Calculated properties

## full-Heusler Ni<sub>2</sub>HfSn
BEEF-vdW results
lattice constant a: 6.304 Å
expt.: a = 6.237 Å (AlCu2Mn type, powder)

## Ga<sub>2</sub>Sn<sub>2</sub>S<sub>5</sub> in #33
vdW-DF2 results
lattice constant a: 13.117 Å
cell parameter along the b axis: 6.551 Å
unit-cell edge length c: 11.328 Å
expt.: a = 12.41, b = 6.22, c = 10.88 Å (diffraction, on the paper's own axes)